Formula  Symmetry  Method  Superconducting temperature by anisotropic Eliashberg theory [K]  experiment
NaCaAl4  F-43m, No. 216  anisotropic Eliashberg theory in PBEsol  4.6  -
SrPtGe2As  I4mm, No. 107  anisotropic Eliashberg theory in PBEsol  0.0  -
CoTe  P6_3/mmc, No. 194  anisotropic Eliashberg theory in PBEsol  0.4  -
SrPtGeSb2  I4mm, No. 107  anisotropic Eliashberg theory in PBEsol  1.7  -
Ho5Tl3  C2/m, No. 12  anisotropic Eliashberg theory in PBEsol  2.4  -
Sr2Ca  P-3m1, No. 164  anisotropic Eliashberg theory in PBEsol  0.0  -
Ni2ZrAl  Fm-3m, No. 225  anisotropic Eliashberg theory in PBEsol  5.5  -
CoCu2Be2  I4/mmm, No. 139  anisotropic Eliashberg theory in PBEsol  0.0  -
Ti6PtGe  Pm-3, No. 200  anisotropic Eliashberg theory in PBEsol  3.1  -
Th3Si2  P4/mbm, No. 127  anisotropic Eliashberg theory in PBEsol  0.4  -
CaMg  Pm-3m  anisotropic Eliashberg theory in PBEsol  0.0  -
Heusler LiRhGa2  -  anisotropic Eliashberg theory in PBEsol  3.7  superconducting temperature = 2.4 K (by heat capacity and magnetic susceptibility, on a polycrystal)
rock-salt SnAs  -  anisotropic Eliashberg theory in PBEsol  0.7  superconducting temperature = 3.5 K (NaCl structure)
KNi2Se2  I4/mmm  anisotropic Eliashberg theory in PBEsol  4.2  superconducting temperature = 0.8 K (by heat capacity, on a powder)
NiAs-type TiAs  -  anisotropic Eliashberg theory in PBEsol  0.2  -
Pb3TaS2  P-6m2, No. 187  anisotropic Eliashberg theory in PBEsol  6.6  -
LiRu2Si  Fm-3m, No. 225  anisotropic Eliashberg theory in PBEsol  4.9  -